* rutile nickel(II) fluoride [P4_2/mnm], biaxially strained by +2% in the (001) plane: GGA-PBEsol (remark: doubtful) volume 10.8 A^3/atom; vs expt.: unstrained NiF2 (P42/mnm): volume = 11.11 Å³/atom (diffraction)
* TiNbGe2Si2 [C2], -1% strain applied along the [100] axis: GGA-PBEsol volume 14.8 A^3/atom
* karrooite (MgTi2O5) [Cmcm], +2% biaxial strain in the (100) plane: r²SCAN distance from O to its farthest first-shell neighbor 2.245 Å, out-of-plane strain ε_⊥ for the (100) orientation -1.595 %
* In2AlNSb2 [I-4m2]: GGA-PBEsol density of states within about 0.2 eV of the Fermi energy 0.343 states/eV per atom
* Mg2Cd2Zn3Te7 [R3m]: GGA-PBE conduction-band effective mass 0.09 m₀
* V2Al5 [P4/mbm]: SCAN density of states within about 0.4 eV of the Fermi energy 0.542 states/eV per atom
* CuGeSeTe [P4/mmm]: PET-OMat-S (machine-learned potential) Hill-averaged shear modulus G_H 27.31 GPa, isotropic Young's modulus in the Voigt–Reuss–Hill (VRH) scheme 71.80 GPa, c11 104.9 GPa, c12 76.98 GPa, c13 27.91 GPa, c33 112.2 GPa
* Pb3Ti2SnO9 [P4mm]: r²SCAN conduction-band effective mass 0.84 m₀
* MgMnSe2 [P-4m2]: TPSS largest atomic spin magnetic moment 4.243 Bohr magnetons
* InGaAl2P4 [Pm], -1.5% strain applied along the [010] axis: r²SCAN unit cell dimension a 6.477 Å, b-axis lattice constant 3.865 Å, c-axis lattice parameter 13.70 Å, D_calc 3.509 g cm⁻³, average nearest-neighbor distance ⟨d_NN⟩ 2.379 Å, smallest first-neighbour distance of phosphorus 2.351 Å
* Bi3SbTe6, freestanding sheet, biaxial strain ε_∥ = +3.2%: GGA-PBEsol electron affinity χ 4.88 eV
* polarite (BiPd): PET-OMAD-S (machine-learned potential) volume 20.9 A^3/atom; vs expt.: volume = 20.90 Å³/atom (diffraction)
* thallium manganese fluoride (TlMnF3) [Pm-3m], +1.5% strain applied along the [001] axis: GGA-PBE total magnetic moment per atom 0.00 μB/atom
* ZnSiN2 [R3m], -3% biaxial strain in the (0001) plane: optB88-vdW E(ε) − E(0) 23.86 meV per atom, mean in-plane normal stress in the tension-positive convention -12.47 GPa
* cadmium sulphide (CdS) [P6_3/mmc], +2% strain applied along the [11-20] axis: GGA-PBEsol calculated smallest valence-to-conduction band gap at the same k-point 0.604 eV; vs expt.: unstrained CdS (P63mc): band gap = 2.4 eV (bulk)
* GeSSe, freestanding sheet, biaxial strain ε_∥ = +2%: PBE+D3(BJ)-ATM+SOC (remark: doubtful) electron affinity χ 5.98 eV
* bcc niobium, external pressure of 6 GPa: SCAN density of states within about 0.2 eV of the Fermi energy 1.414 states/eV per atom, mean Fermi velocity ⟨v_F⟩ 5.991 10⁵ m/s
* rock-salt LaSb [Fm-3m], +1.5% biaxial strain in the (001) plane: revPBE+D3(BJ)-ATM (remark: doubtful) density of states within about 0.2 eV of the Fermi energy 0.136 states/eV per atom
* Hf2GeO6 [Immm]: SevenNet-l3i5 (machine-learned potential) volume 10.5 A^3/atom
* V2O4Se [C2/m], external pressure of 6 GPa: WC calculated bandgap energy 0.00 eV
* FeNbS4 [P-6m2]: HSE calculated bandgap energy 0.00 eV
* strontium selenate (SrSeO4) [F-43m]: GGA-PBEsol D_calc 3.698 g cm⁻³, average nearest-neighbor distance ⟨d_NN⟩ 1.889 Å, unit cell dimension a 7.454 Å, average distance from the Sr site to its 12 nearest neighbors 3.084 Å; vs expt.: SrSeO4 (orthorhombic): density = 4.23 g/cm³
* LaYLu2O6 [P-3m1]: HSE06@PBE calculated bandgap energy 4.90 eV
* rutile GeO2 [P42/mnm]: GGA-PBE volume 9.8 A^3/atom; vs expt.: volume = 9.21 Å³/atom (diffraction)